Calculated properties

PBEsol run on tetragonal PbTiO3 in P4mm, (110)-plane biaxial strain: -1.6% finished: cell parameter a = 3.849 angstrom, theoretical density = 8.112 g/cc, mean nearest-neighbour distance = 1.992 angstrom, d_min(O–first shell) = 1.774 angstrom, maximum distance from O to its first-shell neighbors = 1.956 angstrom, strain component in the direction normal to (110) = 0.912 %; vs observed: unstrained PbTiO3 (P4mm): density = 7.9 g/cm³ (single crystal); unstrained PbTiO3 (tetragonal perovskite, P4mm): a = 3.902, c = 4.143 Å
PBE+D3(BJ) run on SnPtS2Se2 in Pm finished: cell parameter a = 6.415 angstrom, lattice parameter b = 3.709 angstrom, c = 10.81 angstrom, theoretical density = 6.920 g/cc, mean nearest-neighbour distance = 2.540 angstrom, angle β between the conventional lattice vectors a and c = 90.04 deg
PBEsol run on ordered In0.25Ga0.25Al0.5N in Pm finished: cell parameter a = 5.253 angstrom, lattice parameter b = 3.219 angstrom, c = 5.616 angstrom, theoretical density = 5.151 g/cc, mean nearest-neighbour distance = 1.927 angstrom, angle β between the conventional lattice vectors a and c = 90.15 deg
PBE run on ordered Ga0.5Al0.5P in R3m finished: cell parameter a = 3.895 angstrom, c = 19.08 angstrom, theoretical density = 3.154 g/cc, mean nearest-neighbour distance = 2.383 angstrom
r²SCAN run on ordered Hg0.5Zn0.5S0.5Te0.5 in P3m1 finished: cell parameter a = 4.263 angstrom, c = 13.88 angstrom, theoretical density = 6.472 g/cc, mean nearest-neighbour distance = 2.532 angstrom, d_min(Hg–first shell) = 2.557 angstrom, maximum distance from Hg to its first-shell neighbors = 2.820 angstrom
PBE+D3(BJ) run on MoSbBr in P-6m2, under 1 GPa pressure finished: cell parameter a = 3.227 angstrom, c = 14.09 angstrom, theoretical density = 7.780 g/cc, mean nearest-neighbour distance = 2.712 angstrom, d_min(Mo–first shell) = 2.646 angstrom, maximum distance from Mo to its first-shell neighbors = 2.777 angstrom
PBEsol run on In3GaAl2N6 in P3m1, uniaxially strained by -3% along [0001] finished: cell parameter a = 3.361 angstrom, c = 15.85 angstrom, theoretical density = 5.915 g/cc, mean nearest-neighbour distance = 1.979 angstrom, d_min(Ga–first shell) = 1.930 angstrom, maximum distance from Ga to its first-shell neighbors = 2.011 angstrom
PBEsol run on LaYAl2O6 in P4/mmm, uniaxially strained by +1.6% along [001] finished: cell parameter a = 5.251 angstrom, c = 3.778 angstrom, theoretical density = 6.022 g/cc, mean nearest-neighbour distance = 2.017 angstrom, d_min(Al–first shell) = 1.857 angstrom, maximum distance from Al to its first-shell neighbors = 1.889 angstrom
PBEsol run on CrMoN2 in Cm finished: cell parameter a = 9.603 angstrom, lattice parameter b = 5.530 angstrom, c = 5.372 angstrom, theoretical density = 8.193 g/cc, angle β between the conventional lattice vectors a and c = 90.16 deg
PBEsol run on ordered In0.5Ga0.5As0.5Sb0.5 in Pmn21 finished: cell parameter a = 4.293 angstrom, lattice parameter b = 8.684 angstrom, c = 6.051 angstrom, theoretical density = 5.613 g/cc, mean nearest-neighbour distance = 2.556 angstrom
PBE+U run on Ca3Gd4Pt4Sn13 in P4/m finished: cell parameter a = 11.55 angstrom, c = 4.612 angstrom
PBEsol run on YSc3InN5 in I4mm finished: cell parameter a = 3.257 angstrom, c = 22.91 angstrom, theoretical density = 5.586 g/cc, mean nearest-neighbour distance = 2.232 angstrom
PBE run on Ni3Cu3Sn2 in R-3m, at 5 GPa finished: cell parameter a = 4.204 angstrom, c = 20.84 angstrom, theoretical density = 9.431 g/cc, mean nearest-neighbour distance = 2.564 angstrom, d_min(Sn–first shell) = 2.558 angstrom, maximum distance from Sn to its first-shell neighbors = 3.016 angstrom
PBEsol run on SrAgSF in P4/nmm, -1.2% uniaxial strain along [001] finished: cell parameter a = 4.055 angstrom, c = 8.807 angstrom, theoretical density = 5.654 g/cc, mean nearest-neighbour distance = 2.551 angstrom, d_min(F–first shell) = 2.462 angstrom, maximum distance from F to its first-shell neighbors = 2.462 angstrom; vs observed: unstrained SrAgSF (P4/nmm): a = 4.059 Å
PBEsol run on cubic perovskite CsCdF3 in Pm-3m finished: cell parameter a = 4.471 angstrom, theoretical density = 5.617 g/cc, mean nearest-neighbour distance = 2.421 angstrom, d_min(Cs–first shell) = 3.162 angstrom, maximum distance from Cs to its first-shell neighbors = 3.162 angstrom; vs observed: a = 4.47 Å, density = 5.639 g/cm³ (perovskite (cubic), 298 K, X-ray)
PBE run on LiAlSn2P4 in I-4, under 1.5 GPa pressure finished: cell parameter a = 5.657 angstrom, c = 11.44 angstrom, theoretical density = 3.585 g/cc, mean nearest-neighbour distance = 2.423 angstrom, d_min(Al–first shell) = 2.385 angstrom, maximum distance from Al to its first-shell neighbors = 2.385 angstrom
PBE run on FePt3Ni2 in Pmmm, +1% biaxial strain in the (001) plane finished: cell parameter a = 2.745 angstrom, lattice parameter b = 3.714 angstrom, c = 16.22 angstrom, theoretical density = 15.23 g/cc, mean nearest-neighbour distance = 2.661 angstrom, d_min(Ni–first shell) = 2.658 angstrom
PBEsol run on Y3In2Al3N8 in Cm, -2.4% biaxial strain in the (001) plane finished: cell parameter a = 20.54 angstrom, lattice parameter b = 3.127 angstrom, c = 5.721 angstrom, theoretical density = 6.271 g/cc, mean nearest-neighbour distance = 2.145 angstrom, d_min(N–first shell) = 2.062 angstrom
PBEsol run on RuIr2NbO8 in Cmm2, (001)-plane biaxial strain: -0.5% finished: cell parameter a = 6.411 angstrom, lattice parameter b = 6.529 angstrom, c = 6.197 angstrom, theoretical density = 9.043 g/cc, mean nearest-neighbour distance = 1.966 angstrom, d_min(Ir–first shell) = 1.962 angstrom
r²SCAN run on Lu in P63/mmc, (0001)-plane biaxial strain: +2% finished: cell parameter a = 3.578 angstrom, c = 5.425 angstrom, theoretical density = 9.661 g/cc, mean nearest-neighbour distance = 3.409 angstrom, d_min(Lu–first shell) = 3.409 angstrom, maximum distance from Lu to its first-shell neighbors = 3.578 angstrom; vs observed: unstrained Lu (P63/mmc): density = 9.842 g/cm³ (293 K, X-ray); unstrained Lu (hcp (A3), P63/mmc): a = 3.52, c = 5.57 Å
PBE+U run on CsKMnF6 in Cmcm finished: cell parameter a = 5.874 angstrom, lattice parameter b = 15.44 angstrom, c = 7.075 angstrom
PBE+D3(BJ) run on Mn2Sb2Te5 in P-3m1, -0.75% uniaxial strain along [11-20] finished: cell parameter a = 4.138 angstrom, c = 16.73 angstrom, theoretical density = 6.666 g/cc, mean nearest-neighbour distance = 2.897 angstrom, d_min(Te–first shell) = 2.837 angstrom, maximum distance from Te to its first-shell neighbors = 3.166 angstrom
LDA run on NbNiSi in F-43m, -2.25% biaxial strain in the (111) plane finished: cell parameter a = 5.530 angstrom, theoretical density = 7.069 g/cc, mean nearest-neighbour distance = 2.372 angstrom, d_min(Si–first shell) = 2.365 angstrom, maximum distance from Si to its first-shell neighbors = 2.480 angstrom, strain component in the direction normal to (111) = 2.368 %
PBE run on InYAl2N4 in P-42m, (110)-plane biaxial strain: +1% finished: cell parameter a = 4.725 angstrom, c = 4.949 angstrom, theoretical density = 4.716 g/cc, mean nearest-neighbour distance = 2.021 angstrom, d_min(Al–first shell) = 1.952 angstrom, maximum distance from Al to its first-shell neighbors = 1.968 angstrom